Calculations on SrGeN2 in P21/c with PBE yield a density of 5.00 g/cm³, an energy above competing phases of -88 meV/atom and a cohesive energy of 4.49 eV/atom.
With HSE06, we obtain for MgGaO(PO4) in C2/m a calculated least direct gap of 6.32 eV.
Calculations on SrRh2Ge2 in I4/mmm with r2SCAN yield a bulk modulus of 90 GPa.
Calculations on Cu3I2Cl in Cmc21 with HSE06+D3 yield a formation energy of -0.37 eV/atom.
Calculations on Y2Ir3Si5 in Ibam with r2SCAN yield a density of 9.00 g/cm³, an energy above competing phases of -43 meV/atom, a cohesive energy of 6.34 eV/atom and a states at Fermi level of 0.33 per eV per atom.
Calculations on Zr4CoP in I422 with r2SCAN yield a density of 6.80 g/cm³, a cohesive energy of 5.83 eV/atom and a states at Fermi level of 1.041 per eV per atom.
With r2SCAN, we obtain for MnBi2 in I4/mcm a largest atomic moment of 4.10 μB, a magnetisation of 0.00 T, a size of the spin polarisation at Fermi level of 0.0 % and a lead of parallel spins over the best other order of -11 meV per magnetic atom.
Calculations on zabuyelite (Li2CO3) in C2/c with r²SCAN0 yield a volume of 9.5 Å³/atom. Experimentally, it has a volume of 9.74 Å³/atom (diffraction).
Calculations on CeTa4B4 in Immm with PBE yield a volume of 13.4 Å³/atom.
With r2SCAN, we obtain for NaLi3N4 in Pmmm a density of 1.92 g/cm³, an energy above competing phases of 30 meV/atom, a cohesive energy of 3.40 eV/atom and a states at Fermi level of 0.20 per eV per atom.
Calculations on KPd2As2 in I4/mmm with r2SCAN yield a density of 5.93 g/cm³, a cohesive energy of 3.44 eV/atom and a states at Fermi level of 0.489 per eV per atom.
Calculations on Zr3Be5Zn in P-6m2 with r2SCAN yield a net magnetic moment of 0.00 μB/atom.
With PBE+U, we obtain for MgFe2O4 in R3m a strongest infrared line of 301 cm⁻¹, a strength of the strongest infrared line of 1387 km/mol per formula unit, a strength per volume of all the infrared lines of 74.72 km/mol per Å³, a share of the strongest infrared line in the strength of all of 24 % and a highest vibration at Γ, without the longitudinal shift of 639 cm⁻¹.
Calculations on Li2MgSiO4 in I-42m with PBEsol yield a formation energy of -2.62 eV/atom.
Calculations on L-SbOF with r2SCAN yield a net magnetic moment of 0.00 μB/atom.
With r²SCAN+D4, we obtain for P4S6 in P21/m a density of 2.20 g/cm³ and an energy above competing phases of 13 meV/atom.
Calculations on NdInSb2 in C2221 with r²SCAN+rVV10 yield a volume of 28.4 Å³/atom.
With PBEsol+U+V, we obtain for BeMnCl4 in I-4 (element: Mn) a mean U by linear response of 4.98 eV, a mean V to the ligands by linear response of 0.12 eV and a d share of the valence-band top by PBEsol+U+V of 8 %.
With LDA, we obtain for dehydroxylated pyrophyllite (Al2Si4O11) in P-1 (compare: mixture) a volume in LDA of 12.63 Å³ per atom and a formation energy in LDA of -3.164 eV per atom. As measured, it has a volume of 13.02 Å³/atom (diffraction).
Calculations on Tm5CuSn2 in I4/mcm with the learned potential PET-OMat, at its own relaxed structure and not DFT's yield a volume in a learned potential, at its own relaxed structure of 25.83 Å³ per atom, a formation energy in a learned potential, at its own relaxed structures of -0.490 eV per atom and an energy above rivals in a learned potential, at its own relaxed structures of 55 meV per atom.
Calculations on Pt6S5Br2 in Imm2 with HSE06+D3 yield a calculated band gap of 0.00 eV.
With PBE+U, we obtain for Ba4FeO5 in Cmcm a largest atomic moment of 3.29 μB, a magnetisation of 0.00 T and a lead of parallel spins over the best other order of -66 meV per magnetic atom.
With HSE06, we obtain for LaY2GaO6 in P21 a calculated least direct gap of 5.29 eV.
Calculations on vacancy-ordered double perovskite Cs2TeI6 with a fit to the RPA's screening (on r²SCAN's bands) yield an inverse range of the screening of 1.10 Å⁻¹.